Computed values

When LiNbWO6 (space group P-421m, No. 113) is calculated with r²SCAN, the refractive indices for light polarised (across c) is 2.313 and the refractive indices for light polarised (along c) is 2.050.
We ran r²SCAN on Sr3WO6 (space group Cc) and found that its refractive indices for light polarised (along b) is 1.980, its refractive indices for light polarised (at θ = 50° from z and φ = 180° from x) is 1.986 and its refractive indices for light polarised (at θ = 40° from z and φ = 0° from x) is 1.995.
When Pb2ZrTiO6 (space group Cm) is calculated with r²SCAN, the refractive indices for light polarised (at θ = 79° from z and φ = 180° from x) is 2.321, the refractive indices for light polarised (at θ = 11° from z and φ = 0° from x) is 2.435 and the refractive indices for light polarised (along b) is 2.458. In experiments on PbZr0.5Ti0.5O3 (alloy, P4mm), the refractive index is 2.54 (film, ellipsometry at 633 nm).
We ran r²SCAN on pabstite (BaSnSi3O9) and found that its refractive indices for light polarised (across c) is 1.665 and its refractive indices for light polarised (along c) is 1.645. When it is measured, the refractive index is 1.685 (pabstite, at 589 nm, in the basal plane) and the refractive index is 1.674 (pabstite, at 589 nm, along c).
When SrLa2Te4 (space group I-42d) is calculated with r²SCAN and r²SCAN+rVV10, the refractive indices for light polarised (across c) is 3.055 and the refractive indices for light polarised (along c) is 3.030.
When KAs (space group P212121, No. 19) is calculated with r²SCAN and r²SCAN+rVV10, the refractive indices for light polarised (along a) is 3.021, the refractive indices for light polarised (along b) is 2.293 and the refractive indices for light polarised (along c) is 2.277.
When ZnIn2Se2S2 (space group C2, No. 5) is calculated with r²SCAN and r²SCAN+rVV10, the refractive indices for light polarised (at θ = 1° from z and φ = 180° from x) is 2.483, the refractive indices for light polarised (along b) is 2.483 and the refractive indices for light polarised (along a) is 2.529.
When MgCd2Se3 (space group Imm2) is calculated with r²SCAN, the refractive indices for light polarised (along a) is 2.361, the refractive indices for light polarised (along b) is 2.350 and the refractive indices for light polarised (along c) is 2.347.
We ran r²SCAN and r²SCAN+rVV10 on Mg3GeTe4 (space group I-42m) and found that its refractive indices for light polarised (across c) is 2.577 and its refractive indices for light polarised (along c) is 2.520.
When Y3InO6 (space group Cmc21, No. 36) is calculated with r²SCAN, the refractive indices for light polarised (along a) is 1.991, the refractive indices for light polarised (along b) is 2.021 and the refractive indices for light polarised (along c) is 2.079.
When MgHg2S3 (space group Cmc21) is calculated with r²SCAN and r²SCAN+rVV10, the refractive indices for light polarised (along a) is 2.492, the refractive indices for light polarised (along b) is 2.502 and the refractive indices for light polarised (along c) is 2.521.
When Y3MgAlS7 (space group P63, No. 173) is calculated with r²SCAN, the refractive indices for light polarised (across c) is 2.463 and the refractive indices for light polarised (along c) is 2.460.
We ran r²SCAN on Ag2ZnSiS4 (space group Pc, No. 7) and found that its refractive indices for light polarised (along b) is 2.377, its refractive indices for light polarised (at θ = 5° from z and φ = 180° from x) is 2.412 and its refractive indices for light polarised (at θ = 85° from z and φ = 0° from x) is 2.443.
We ran r²SCAN on YHfF7 (space group P21, No. 4) and found that its refractive indices for light polarised (at θ = 79° from z and φ = 0° from x) is 1.475, its refractive indices for light polarised (along b) is 1.482 and its refractive indices for light polarised (at θ = 11° from z and φ = 180° from x) is 1.486.
When LaY3Sc4O12 (space group Pm, No. 6) is calculated with r²SCAN, the refractive indices for light polarised (along b) is 2.070, the refractive indices for light polarised (at θ = 28° from z and φ = 180° from x) is 2.114 and the refractive indices for light polarised (at θ = 62° from z and φ = 0° from x) is 2.123.
We ran r²SCAN on BaMg2Al2N4 (space group Cm, No. 8) and found that its refractive indices for light polarised (along b) is 2.235, its refractive indices for light polarised (at θ = 10° from z and φ = 0° from x) is 2.287 and its refractive indices for light polarised (at θ = 80° from z and φ = 180° from x) is 2.303.
We ran r²SCAN on wurtzite-derived cadmium germanium nitride and found that its refractive indices for light polarised (along a) is 2.444, its refractive indices for light polarised (along b) is 2.483 and its refractive indices for light polarised (along c) is 2.480.
When MgHfWO6 (space group P42nm, No. 102) is calculated with r²SCAN, the refractive indices for light polarised (across c) is 2.151 and the refractive indices for light polarised (along c) is 2.228.
When Zn2GeSe4 (space group I-4) is calculated with r²SCAN, the refractive indices for light polarised (across c) is 2.673 and the refractive indices for light polarised (along c) is 2.688.
When ordered Al2CSe0.5S0.5 (space group I-4, No. 82) is calculated with r²SCAN, the refractive indices for light polarised (across c) is 2.538 and the refractive indices for light polarised (along c) is 2.466.
When Ca3(BH4)3(BO3) (space group Cmc21) is calculated with r²SCAN, the refractive indices for light polarised (along a) is 1.698, the refractive indices for light polarised (along b) is 1.680 and the refractive indices for light polarised (along c) is 1.690.
We ran r²SCAN on LaSiBO5 (space group P31) and found that its refractive indices for light polarised (across c) is 1.803 and its refractive indices for light polarised (along c) is 1.818.
When strontium oxychloride (Sr4OCl6) (space group P63mc, No. 186) is calculated with r²SCAN and r²SCAN+rVV10, the refractive indices for light polarised (across c) is 1.716 and the refractive indices for light polarised (along c) is 1.725.
When BaSrPdO3 (space group Imm2) is calculated with r²SCAN, the refractive indices for light polarised (along a) is 2.109, the refractive indices for light polarised (along b) is 2.521 and the refractive indices for light polarised (along c) is 2.317.